Cs2LiAl3F12 (R-3m): calculated and measured properties

Volume
- calculated, r2SCAN0: 13.4 Å³/atom
- calculated, r2SCAN meta-GGA: 13.64 Å³/atom
- calculated, DFT (PBE): 14.42 Å³/atom
- experiment: 13.71 Å³/atom (diffraction)